Calculated properties

tetragonal InTe, under biaxial strain of -0.8% in the (100) plane by r2SCANh → strain energy per atom 0.709 meV atom⁻¹, avg. in-plane stress (+ = tension) -0.420 GPa
LuTaN$_{2}$O in P4mm, 10 GPa by HSE12s+SOC → elastic tensor component C$_{13}$ 147.0 GPa, elastic tensor component C$_{33}$ 216.5 GPa, elastic tensor component C$_{44}$ 18.53 GPa, ν$_{VRH}$ 0.376
ScAuSn in P63/mmc by hybrid DFT (HSE06) → near-Fermi-level density of states (DOS, window half-width ≈ 0.2 eV) 0.316 states/eV per atom
Y$_{4}$NO$_{3}$ in Pm$\bar{3}$m by RPA@r2SCAN → ΔE$_{f}$ -2.79 eV/atom
TiCo$_{2}$CuAl$_{2}$ in Amm2 by PET-OMat-S (machine-learned potential) → shear modulus (VRH average) 54.32 GPa, modulus of elasticity (Hill average) 144.8 GPa, ν$_{VRH}$ 0.333, longitudinal wave speed c$_{L}$ in a polycrystal 5.918 km s⁻¹, S-wave velocity of the polycrystalline material 2.963 km s⁻¹, θ$_{D}$ from the mean sound velocity 424.5 K
Zr2TaCu3 in P4/mmm by hybrid DFT (HSE06) (remark: doubtful: the cells may be in different spin or electronic states, so their differences needn't come from the stated change) → ΔE$_{f}$ 0.05 eV/atom
CdP$_{2}$ in R3m by RPA@r2SCAN → ΔE$_{f}$ 0.10 eV/atom
RuCo$_{7}$ in P$\bar{6}$m2 by SevenNet-l3i5 (machine-learned potential) → bulk modulus 180 GPa
Nb$_{6}$Mo$_{5}$Ni in Immm by hybrid DFT (HSE06) → near-Fermi-level density of states (DOS, window half-width ≈ 0.4 eV) 0.528 states/eV per atom
C10ZnMn2O10 in P-1 by r2SCAN+rVV10 (remark: doubtful: two programs disagree under rVV10) → conduction-band effective mass 3.51 m_e
K$_{4}$HgP$_{2}$ in R$\bar{3}$m by DFT (PBEsol) → cell volume per atom 34.6 A^3/atom [lab value: volume = 35.78 Å³/atom (diffraction)]
Ti$_{2}$VTe$_{4}$ in P$\bar{1}$, (001) biaxial strain, ε$_{∥}$ = +2.4%, ε$_{⊥}$ = 0 by DFT (PBEsol) → mean nearest-neighbour (NN) spacing 2.727 Å, shortest Ti–X distance (X in the first shell) 2.704 Å, d$_{max}$ from Ti to its first coordination shell 2.959 Å
Ti$_{4}$S$_{3}$SeTe$_{4}$ in P3m1, same cell size and shape as Mo$_{4}$S$_{3}$SeTe$_{4}$ by r2SCAN+rVV10 → mean nearest-neighbour (NN) spacing 2.615 Å, average nearest-neighbor distance at the 6-coordinate Ti site 2.621 Å
CsMg$_{4}$SbBi$_{2}$ in P4/mmm by DFT (PBEsol) → cell volume per atom 32.1 A^3/atom
Bi in Pnma, P21/m before relaxation by SCAN+rVV10 (remark: doubtful) → theoretical band gap 0.00 eV [lab value: Bi (phase not stated): band gap = 0.8 eV (monolayer, planar honeycomb bonded to SiC(0001), topologically nontrivial gap)]
AuRhS$_{2}$ in P2/c by DFT (r2SCAN) (remark: doubtful) → conduction-band effective mass 0.17 m_e